Computed values

GGA-PBEsol predicts that a neutral Ga vacancy in InGaPAs (space group I212121) (32-atom cell, from the pure elements) has a formation energy E_f of 3.49 eV. r²SCAN predicts that a neutral H interstitial defect (Hᵢ) in dhcp Al (48-atom cell, chemical potentials of the pure elements) has a formation energy E_f of 0.80 eV. DFT-LDA predicts that rhombohedral Br₃Cr has a largest atomic spin magnetic moment of 2.775 μ_B. In experiments on it, the ordered moment is 2.74 μB (rhombohedral layered, for Cr, 6 K, neutron powder diffraction). GGA-PBE predicts that a neutral vacancy on the Si sublattice (V_Si) (site 1 of 2) in NbSi₄Ti₃ (space group Pmmm) (calculated in a cell of 32 atoms) has an average nearest-neighbor outward relaxation at the defect site of -0.030 Å and a greatest distance moved by any host atom of 0.121 Å. GGA-PBE predicts that the (110) face of GeSiTi (space group F222) (6.4 Å thick film) has a mean nearest-neighbor separation of 2.480 Å, a z_max − z_min of the slab's atomic positions of 6.027 Å and a minimum distance between any two atoms of 2.434 Å. GGA-PBE predicts that CuF₈In₂Li (space group C2/m) has a calculated E_gap of 0.00 eV. r²SCAN+rVV10 predicts that CaSnO3 (space group R-3) has a calculated E_gap of 3.75 eV. In experiments on CaSnO3 (R-3), the band gap is 4.4 eV (powder, optical absorption). GGA-PBEsol predicts that the (111) surface of NiTi2 (space group Fm-3m) (16.7 Å film) has a DOS within ~0.2 eV of E_F of 1.723 states/eV per atom. PBE+D3(BJ) predicts that a neutral native Hf interstitial (Hfᵢ) in HfS₆SnZr (space group P3m1) (calculated in a cell of 36 atoms) has a greatest distance moved by any host atom of 2.796 Å. GGA-PBEsol predicts that the (110) face of AgAl₂Co (space group P4/mmm) (4.0 Å thick film) has a mean nearest-neighbor separation of 2.504 Å, a z_max − z_min of the slab's atomic positions of 2.136 Å and a minimum distance between any two atoms of 2.405 Å. HSE gives the (110) surface of zinc-blende AlP (space group F-43m) (3.9 Å film) an ionization potential of 6.57 eV. r²SCAN gives Al₆Cu₃IrRu₄ (space group Amm2) a ΔH_f of -0.51 eV atom⁻¹. GGA-PBEsol predicts that Co substituting for Si (site 7 of 7) in GeSi7 (space group R3m) (1 in 28) has a substitutional energy of 1.48 eV. rVV10 predicts that a free-standing 2D crystal of Cl₆GaTi (space group R3) (layer count 1) has a magnetization M of 0.12 μ_B/atom. GGA-PBE gives In4AlGa3O12 (space group R3) a hole effective mass m_h* harmonically averaged over directions of 3.033 m_e, a shear modulus (VRH average) of 72.78 GPa, a Young's modulus E in the Hill approximation of 189.6 GPa, a highest zone-center phonon frequency of the computed cell of 624.9 1/cm, a Voigt-Reuss-Hill Poisson ratio ν_VRH of 0.303 and a polycrystalline longitudinal elastic wave velocity v_l of 6.264 km/s. DFT-LDA predicts that rutile VO2 (space group P42/mnm) has an average volume per atom of 9.3 Å³ per atom. In experiments on it, the volume is 9.77 Å³/atom (diffraction). GGA-PBE predicts that a substitutional As impurity at the S site (As_S) in a sheet of S₂Ta (+1% in-plane biaxial strain, 1 in 24 substituted) (remark: doubtful) has a DOS within ~0.4 eV of E_F of 0.603 states/eV per atom. GGA-PBEsol gives a neutral native In interstitial (Inᵢ) in rock-salt InTe (calculated in a cell of 32 atoms) a greatest distance moved by any host atom of 0.387 Å. PBE+D3(BJ) gives SSeTa (space group R3m) a lattice parameter along the a axis of 3.379 Å, a unit-cell parameter c of 36.05 Å, a density of 8.162 g/cm³, a mean nearest-neighbor separation of 2.509 Å and an average interlayer distance d of 6.009 Å. DFT-LDA predicts that Ge₂ScTaTe₂ (space group P4mm) has a DOS within ~0.4 eV of E_F of 0.320 states/eV per atom. HSE06+D3(BJ) gives chalcopyrite As₂CdGe (space group I-42d) a calculated E_gap of 0.51 eV. Measurements on it find a band gap of 0.56 eV (295 K, infrared transmission). GGA-PBEsol gives the (110) face of AgI (space group Fm-3m) (6.3 Å thick film) a mean nearest-neighbor separation of 2.922 Å, a z_max − z_min of the slab's atomic positions of 4.269 Å and a minimum distance between any two atoms of 2.846 Å. HSE gives a free-standing 2D crystal of AsBi₂S₃SbTe₃ (remark: doubtful) an electron affinity χ of 5.14 eV. HSE06@PBE gives a sheet of ZrSn2S6 (space group C2/m) (1 layer) a calculated E_gap of 1.93 eV.